crystal  symmetry  system  method  result  experiment
monoclinic BiI$_2$Sb$_3$  C2/m  -  r2SCAN+rVV10  shear modulus of elasticity 13 GPa; tensile modulus 31 GPa  -
rhombohedral GeInPSi  R3m  -  r2SCAN+rVV10  volume 23.1 Å³ per atom  -
trigonal HgSe$_2$Sn  P3m1  -  r2SCAN+rVV10  ΔH$_f$ -0.32 eV/atom  -
orthorhombic B$_4$Co$_7$Zn  Amm2  (100) face  r2SCAN meta-GGA  work function Φ 4.44 eV  -
orthorhombic Al$_4$Au$_4$Ba$_3$  Immm  (112) face  r2SCAN meta-GGA  work function Φ 3.00 eV  -
orthorhombic PbS$_2$Sn  Pmc2$_1$  temperature: 600, bands: hse06, carriers: electrons, doping: 19  strained cells' levels (r2SCAN, without spin-orbit coupling)  electron deformation potential 1.7 eV  -
CaB2C14  Fmm2  -  r2SCAN meta-GGA  incompressibility 111 GPa  -
tetragonal Al$_3$Be$_{17}$Co$_4$  I$\bar{4}$2m  spin-orbit: if heavy  phonons alone in r2SCAN, at 300 K  phonon-limited electrical resistivity at room temperature 20.71 micro-ohm cm; r2SCAN electron mean free path at room temperature, including any spin-orbit correction 13.4 nm  -
tetragonal Ag$_2$BeSnTe$_4$  I$\bar{4}$  -  r2SCAN meta-GGA  volume 30.3 Å³ per atom  -
monoclinic scandium disilicate  P2$_1$/c  -  r2SCAN meta-GGA  shear modulus of elasticity 81 GPa; tensile modulus 208 GPa  Sc2Si2O7 (beta (type C), C2/m): Young's modulus 229 GPa (ceramic, 300 K, nanoindentation)
tetragonal Al$_3$MnOs  I4mm  -  r2SCAN meta-GGA  maximum magnetic moment on an individual atom 3.08 μB; magnetic polarization J 0.00 T; abs(P(E$_F$)) 0.00 %; energetic preference for ferromagnetism over the lowest-lying alternative ordering -10 meV per magnetic atom  -
monoclinic In$_5$Li$_5$Ni$_3$O$_{15}$Zn$_2$  C2  -  r2SCAN meta-GGA  incompressibility 145 GPa  -